Simulation summary

* CdPd7BrF15 (R3, No. 146): r2SCAN0 (remark: the magnetic order is undecided) largest atomic moment 1.51 μB, magnetisation 0.07 T, lead of parallel spins over the best other order -28 meV per magnetic atom
* WSeS (R3m, No. 160): DFT-r2SCAN calculated band gap 1.3 eV [measured: WSeS (R3m): optical gap = 1.77 eV (film, 1 layer, 295 K, micro-photoluminescence peak)]
* Pd3B2 (Ia-3, No. 206), (110) surface: DFT-r2SCAN surface energy 1.4 J/m²
* Ni3Ga2GeSi3 (Pmmn), (031) surface, no spin: DFT-r2SCAN work function 4.8 eV
* ScNi2B2C (I4/mmm, No. 139), face: (0 0 1): a learned potential, on slabs that it relaxed and DFT didn't mean surface energy of the equilibrium shape, from slabs that a learned potential relaxed and DFT didn't 2.20 J/m², share of the equilibrium shape on its main form of face, from slabs that a learned potential relaxed and DFT didn't 67 %, flatness of the equilibrium shape, from slabs that a learned potential relaxed and DFT didn't 1, elongation of the equilibrium shape, from slabs that a learned potential relaxed and DFT didn't 1.12, sphericity of the equilibrium shape, from slabs that a learned potential relaxed and DFT didn't 0.93, share of the equilibrium shape on {001}, from slabs that a learned potential relaxed and DFT didn't 3 %
* Co2TaAl (Fm-3m): DFT-r2SCAN largest atomic moment 1.18 μB, magnetisation 0.45 T, size of the spin polarisation at Fermi level 100 %, lead of parallel spins over the best other order 133 meV per magnetic atom [measured: ordered moment = 0.75 μB (for Co), saturation moment per atom = 0.375 μB]
* VRu6Ir2 (Cmcm): DFT-r2SCAN volume 14 Å³ per atom
* Y7Ni8TiOF39 (P2, No. 3): r2SCAN+U volume 14 Å³ per atom
* Cd4BeS5 (I-4, No. 82): r2SCANh calculated band gap 2.6 eV
* Zr7ReB16 (P6/mmm): DFT-r2SCAN formation energy -0.9 eV per atom
* CsSe4S5 (P1, No. 1): r2SCAN+rVV10 calculated band gap 1.3 eV
* Mg3SiO (P4/mbm): DFT-HSE06 density 2.65 g/cm³, energy above competing phases 192 meV/atom
* CaEr3Co7Si7 (P4/nmm, No. 129): DFT-r2SCAN (remark: 4f moments left out) net magnetic moment 0.0 μB per atom
* Ta2ReCo (Fm-3m, No. 225), (111) surface: DFT-r2SCAN work function 4.0 eV
* V2O3(SO4)2 (R32, No. 155): r2SCAN+rVV10 volume 12 Å³ per atom [measured: V2O3(SO4)2 (P21/c): volume = 13.47 Å³/atom (diffraction)]
* Ti6Pb2O (P-3m1): DFT-r2SCAN elongation of the equilibrium shape 1.08, flatness of the equilibrium shape 1, share of the equilibrium shape on its main form of face 43 %, mean surface energy of the equilibrium shape 1.28 J/m², formation energy of a 5 nm particle -0.590 eV per atom, sphericity of the equilibrium shape 0.92
* La2AcNi6B6C3 (Immm), (211) surface, no spin: DFT-r2SCAN surface energy 1.5 J/m²
* Nb3AlSi2Sb3 (Pmmn, No. 59): r2SCAN+rVV10 shear modulus 105 GPa, Young's modulus 252 GPa
* Be10Ge3Te16 (P-43n): DFT-HSE06 calculated band gap 1.2 eV
* Cr2Zr2SiO12 (Pbcn): BEEF-vdW calculated band gap 1.9 eV
* LiZn2AlO4 (Pmn21): r2SCAN+rVV10 formation energy -2.3 eV per atom
* ThIrGe (P63/mmc, No. 194): DFT-r2SCAN volume 21 Å³ per atom
* SnF2 (Pbcn, No. 60): DFT-r2SCAN volume 23 Å³ per atom [measured: SnF2 (P212121): volume = 18.11 Å³/atom (diffraction)]
* SrSnN2 (I-42d, No. 122): DFT-r2SCAN net magnetic moment 0.0 μB per atom
* BiAlB2O6 (C2/c, No. 15): G0W0 with spin-orbit coupling calculated band gap 5.0 eV
* Cu16Zn7InSn8PTe7Se24 (Cm, No. 8): HSEsol calculated band gap 0.5 eV
* Ti4Os5Ge (P21/m, No. 11): DFT-r2SCAN volume 14 Å³ per atom
* Ta19Nb4Pb2 (I4/m, No. 87): DFT-r2SCAN volume 19 Å³ per atom
* YFe11Si (P4/nmm): DFT-PBEsol density 7.60 g/cm³, energy above competing phases 42 meV/atom, states at Fermi level 0.91 per eV per atom
* Sr7CuIr16O48 (P31m, No. 157): DFT-r2SCAN density 7.46 g/cm³, energy above competing phases 41 meV/atom, cohesive energy 5.01 eV/atom
* SmRu2Si2 (I4/mmm, No. 139): DFT-PBEsol energy to lift an f electron into the empty bands, in the Hubbard-I limit 5.2 eV
* Ni10Pd5In5N3 (P4/mmm, No. 123), compare: mixture: BEEF-vdW formation energy in BEEF-vdW -0.138 eV per atom, spread of the formation energy over BEEF-vdW's ensemble 0.076 eV per atom, spread of the energy above the mixture of its competing phases 29 meV per atom, share of the ensemble in which it lies below the mixture of its competing phases 2 %